According to HSE06+D3, Ag$_2$Br$_6$Sn (No. 148) (4 GPa) has a lowest ω$_{opt}$(Γ) (< 0 if imaginary) of 25.47 cm⁻¹.
At the BEEF-vdW level, AsCsHK (No. 156) (fixed CsKPH cell) (remark: without LO-TO splitting) shows a highest-frequency Γ mode without LO–TO splitting of 1873 cm⁻¹.
At the DFT (LDA) level, CoHfZn (No. 63) shows a calculated E$_{gap}$ of 0.00 eV.
When unstrained Ga2O3 (C2/m) is measured, the volume is 10.44 Å³/atom (273 K, diffraction). According to SevenNet-l3i5 (machine-learned potential), β-gallium oxide (+2% equibiaxial strain in (001)) has a cell volume per atom of 11.3 A^3/atom.
At the DFT-HSE06 level, Ti2W3N5 (P-6m2) shows a density of states N(E) averaged over approximately E$_F$ ± 0.2 eV of 0.199 states/eV per atom.
According to DFT-r2SCAN, Pd$_2$Zr (No. 139) has a lowest ω$_{opt}$(Γ) (< 0 if imaginary) of 127.5 cm⁻¹.
According to PET-OMAD-S (machine-learned potential), Al$_5$N$_4$P (No. 44) (remark: without LO-TO splitting) has a highest-frequency Γ mode without LO–TO splitting of 766 cm⁻¹.
At the GFN1-xTB (tight binding) level, ω-niobium (remark: without LO-TO splitting) shows a highest-frequency Γ mode without LO–TO splitting of 142 cm⁻¹.
According to DFT-PBEsol, AuGeSc (No. 186) (+1% strain along the [11$\bar{2}$0] axis, no transverse cell relaxation) has an average nearest-neighbor distance of 2.667 Å, a minimum first-shell coordination distance d$_{min}$ of Ge of 2.585 Å and a distance from Ge to its farthest first-shell neighbor of 3.214 Å.
At the PBEsol+D3(BJ) level, AgAl$_6$Ba (No. 123) shows a density of states N(E) averaged over approximately E$_F$ ± 0.2 eV of 0.296 states/eV per atom.
According to DFT-r2SCAN, AlInNi$_2$Pt$_2$Ti$_2$ (No. 115) (uniaxial [001] strain of -1%) has an a-axis length of 4.263 Å, a lattice parameter c of 6.448 Å, a D$_{calc}$ of 10.56 g/cc, an average nearest-neighbor distance of 2.623 Å, a minimum first-shell coordination distance d$_{min}$ of Al of 2.572 Å and a distance from Al to its farthest first-shell neighbor of 2.594 Å.
At the DFT (LDA) level, MgCd2SnO4 (R3m) (on the lattice of MgCd2ZnO4) shows a density of states N(E) averaged over approximately E$_F$ ± 0.2 eV of 0.169 states/eV per atom.
According to TASK, Al$_3$AsSb$_2$ (No. 25) has a conduction-band effective mass of 0.26 mₑ.
According to DFT-HSE06, CuSc2O (R3m) (-3% biaxial strain in the (0001) plane) has a lowest ω$_{opt}$(Γ) (< 0 if imaginary) of 141.8 cm⁻¹.
In experiments on unstrained Si2N2O (Cmc21), the volume is 11.76 Å³/atom (diffraction). At the DFT-PBEsol level, sinoite (disilicon dinitride oxide) (uniaxial [001] strain of -1%) shows a cell volume per atom of 11.9 A^3/atom.
According to WC, Mg2ZnCd3Se3Te3 (Cm) (remark: doubtful: it includes the strain energy of another functional's geometry) has a mixing enthalpy with respect to R3m MgCdSeTe and R3m ZnCdSeTe of -0.089 meV/atom.
At the DFT-HSE06 level, VNbMoP3 (R3) (+1.6% biaxial strain in the (0001) plane) shows a cell volume per atom of 14.5 A^3/atom.
At the PBEsol+D3(BJ) level, CsRbCu2BrCl3 (Cm) shows a m$_h$* (harmonic average over directions) of 2.205 mₑ.
At the DFT-PBEsol level, CaGeO (P4/nmm) (on the lattice of CaGeN) shows a density of states N(E) averaged over approximately E$_F$ ± 0.2 eV of 0.272 states/eV per atom, an orientationally averaged unscreened plasma frequency of 5.905 eV, a ħω_p,ab of 6.915 eV, a ħω_p,c of 2.995 eV, an orientation-averaged ρλ product of 13.57 10⁻¹⁶ Ω m² and a resistivity–mean free path product in the basal plane of 10.52 10⁻¹⁶ Ω m².
At the MACE-MPA-0 (machine-learned potential) level, Ag$_3$Ni (No. 221) shows a lowest ω$_{opt}$(Γ) (< 0 if imaginary) of 101.4 cm⁻¹.
According to DFT-r2SCAN, Al$_2$Ni$_4$ScZr (No. 187) has an electrical resistivity at 300 K of 31.3 μΩ·cm.
At the DFT-HSE06 level, BGa$_2$InSb$_4$ (No. 160) shows a ΔE$_f$ of 0.07 eV per atom.
According to AM05, WRh3 (Pm-3m) has a density of states N(E) averaged over approximately E$_F$ ± 0.2 eV of 0.708 states/eV per atom, a mean Fermi velocity ⟨v$_F$⟩ of 3.938 10⁵ m/s, a G$_H$ of 181.7 GPa, a Hill Young's modulus E$_H$ of 460.8 GPa, an elastic modulus C$_{11}$ of 513.9 GPa and an elastic modulus C$_{12}$ of 240.2 GPa.
At the DFT-PBEsol level, AuO$_4$Sr$_2$ (No. 139) shows a density of states N(E) averaged over approximately E$_F$ ± 0.2 eV of 0.078 states/eV per atom, a G$_H$ of 55.57 GPa, a Hill Young's modulus E$_H$ of 144.8 GPa, an elastic modulus C$_{11}$ of 230.4 GPa, an elastic modulus C$_{12}$ of 63.08 GPa and an elastic modulus C$_{13}$ of 62.87 GPa.
According to DFT-r2SCAN, CaF$_6$Pd (No. 225) (remark: doubtful) has a m$_h$* (harmonic average over directions) of 4.598 mₑ.
At the DFT-PBEsol level, AgAu$_2$In (No. 123) shows a transverse wave speed c$_T$ in a polycrystalline solid of 1.171 km s⁻¹ and a Debye temperature Θ$_D$ from the average sound velocity of 151.5 K.
According to GW (G₀W₀@PBEsol), Bi$_2$Cs$_2$O$_5$ (No. 1) (-2.25% strain along the [100] axis, no transverse cell relaxation) has a calculated E$_{gap}$ of 3.19 eV.
At the DFT-PBEsol level, As$_2$Au$_2$CaLa (No. 164) (remark: without LO-TO splitting) shows a highest-frequency Γ mode without LO–TO splitting of 189 cm⁻¹.
At the DFT-r2SCAN level, FeKO$_6$Sc$_2$ (No. 148) (remark: without LO-TO splitting) shows a highest-frequency Γ mode without LO–TO splitting of 740 cm⁻¹.
According to r²SCANh, InN$_4$Sc$_3$ (No. 139) has a calculated E$_{gap}$ of 1.57 eV.
At the PET-OMat-S (machine-learned potential) level, MnNi5 (P-6m2) shows a lowest ω$_{opt}$(Γ) (< 0 if imaginary) of 66.91 cm⁻¹.
According to DFT-HSE06, Cu3AlS4 (I-42m) (+2.25% uniaxial strain along [001], other dimensions held) has a calculated E$_{gap}$ of 0.00 eV.